* monoclinic IrTi5 (space group C2/m): PET-OMAD-S (machine-learned potential) energy of formation -0.37 eV/atom
* tetragonal AgGa2Mn (space group P4/mmm): DFT-PBEsol energy of formation -0.06 eV/atom
* tetragonal SbVZr2 (space group P4/mmm): SOGGA energy of formation -0.33 eV/atom
* argyrodite BrLi6O5P: DFT-r2SCAN energy of formation -2.39 eV/atom
* orthorhombic Co3RhRu2 (space group Pmm2): MACE-MPA-0 (machine-learned potential) energy of formation 0.13 eV/atom
* Ni3Ag3Ga2 (space group Pmmm): MACE-MPA-0 (machine-learned potential) energy of formation -0.03 eV/atom
* trigonal In6PbSr2 (space group P-3m1): MACE-MPA-0 (machine-learned potential) energy of formation -0.28 eV/atom
* monoclinic lanthanum manganite (space group C2/m): DFT-PBEsol (remark: not the ground state) energy of formation -2.66 eV/atom; vs experiment: LaMnO3 (Pnma): formation enthalpy = -1425 kJ/mol, or -2.954 eV/atom (298.15 K, experimental standard enthalpy)
* tetragonal Fe2GaSi (space group P4/mmm): MACE-MPA-0 (machine-learned potential) energy of formation -0.28 eV/atom
* tetragonal BrH4InNa2O4 (space group P4/nmm): DFT-PBEsol energy of formation -1.38 eV/atom
* orthorhombic Na2NiS2 (space group Ibam): rMS-RPBEl (remark: not the ground state; doubtful: it includes the strain energy of another functional's geometry) energy of formation -0.68 eV/atom
* tetragonal Pd7Ta (space group I4/mmm): DFT (LDA) (remark: doubtful: it includes the strain energy of another functional's geometry) energy of formation -0.32 eV/atom
* orthorhombic CoNbSb3Ta (space group I212121): DFT-PBEsol energy of formation -0.10 eV/atom
* orthorhombic AlInSe3 (space group Cmc21): r²SCAN+rVV10 (remark: doubtful: it includes the strain energy of another functional's geometry) energy of formation -0.84 eV/atom
* tetragonal Cd2O6Sn3Zn (space group P4mm): rVV10 energy of formation -1.20 eV/atom
* monoclinic SbSiTe3 (space group Cm), Cm order with 63% unlike pairs: vdW-DF-cx (remark: doubtful: it includes the strain energy of another functional's geometry) energy of formation -0.04 eV/atom
* monoclinic CrO12W3 (space group Cm): DFT (LDA) energy of formation -2.35 eV/atom
* trigonal ordered Cd0.5Zn0.5S0.25Se0.75 (space group P3m1): WC energy of formation -0.62 eV/atom
* B2 iron monoaluminide: DFT-PBEsol energy of formation -0.34 eV/atom; vs experiment: formation enthalpy = -50 kJ/mol (thermochemical measurement)
* Ba2SnTiO6 (space group P4/mmm), started as P4/mmm: DFT-PBEsol energy of formation -2.76 eV/atom
* orthorhombic Al2GaGeRhSc3Sn (space group Ima2): DFT-r2SCAN energy of formation -0.83 eV/atom
* rhombohedral Si5Sn (space group R32): PET-OMat-S (machine-learned potential) energy of formation 0.09 eV/atom
* Hg7Ag2 (space group P-31m): rSCAN (remark: doubtful: it includes the strain energy of another functional's geometry) energy of formation 0.09 eV/atom
* Cu2Ni (space group Cmcm): DFT-r2SCAN energy of formation 0.04 eV/atom